{"formula": "RuNb4", "sg": "I4/mmm", "case": "under 3 GPa pressure", "xc": "DFT (PBE)", "cell volume per atom [A^3/atom]": 17.3}
{"formula": "baddeleyite-type TiO2", "sg": "P21/c", "xc": "DFT (r2SCAN)", "cell volume per atom [A^3/atom]": 9.7, "experimental value": "volume = 8.68 Å³/atom (diffraction)"}
{"formula": "Cs2AgAlCl6", "sg": "Fm-3m", "xc": "MACE-MPA-0 (machine-learned potential)", "cell volume per atom [A^3/atom]": 27.8}
{"formula": "nickel", "xc": "SCAN", "cell volume per atom [A^3/atom]": 10.3, "experimental value": "volume = 10.94 Å³/atom (293 K, diffraction)"}
{"formula": "HgMg4Te5", "sg": "I-4", "xc": "DFT (PBEsol)", "cell volume per atom [A^3/atom]": 33.5}
{"formula": "B2PSb", "sg": "R3m", "case": "under 8 GPa pressure", "xc": "DFT-LDA", "cell volume per atom [A^3/atom]": 13.5}
{"formula": "hcp hafnium", "xc": "DFT (PBEsol)", "cell volume per atom [A^3/atom]": 21.6, "experimental value": "volume = 22.38 Å³/atom (diffraction)"}
{"formula": "BaTaO3", "sg": "Pm-3m", "xc": "LAK", "cell volume per atom [A^3/atom]": 14.2}
{"formula": "Pt4PdNi3Si8", "sg": "Pm", "case": "-2.4% biaxial strain parallel to (001)", "xc": "MACE-MPA-0 (machine-learned potential)", "cell volume per atom [A^3/atom]": 13.8}
{"formula": "Fe6Co6PtNi", "sg": "P4mm", "case": "+1.5% strain applied along the [100] axis", "xc": "MACE-MPA-0 (machine-learned potential)", "cell volume per atom [A^3/atom]": 12.0}
{"formula": "lithium bismuthate", "sg": "R-3c", "xc": "DFT (PBEsol)", "cell volume per atom [A^3/atom]": 12.5}
{"formula": "AuCuSn2", "sg": "P-3m1", "xc": "DFT (PBE)", "cell volume per atom [A^3/atom]": 21.5}
{"formula": "KMnS2", "sg": "C2/c", "case": "+0.8% strain applied along the [100] axis", "xc": "DFT (PBE)", "cell volume per atom [A^3/atom]": 25.0}
{"formula": "Si3CGe2", "sg": "Imm2", "case": "+1% strain applied along the [010] axis", "xc": "DFT (PBE)", "cell volume per atom [A^3/atom]": 17.5}
{"formula": "InGaN2", "sg": "Cm", "case": "-1.5% strain applied along the [100] axis", "xc": "GFN1-xTB (tight binding)", "cell volume per atom [A^3/atom]": 14.8}
{"formula": "HfV4C3", "sg": "P63/mmc", "case": "under 2.5 GPa pressure", "xc": "DFT (r2SCAN)", "cell volume per atom [A^3/atom]": 11.1}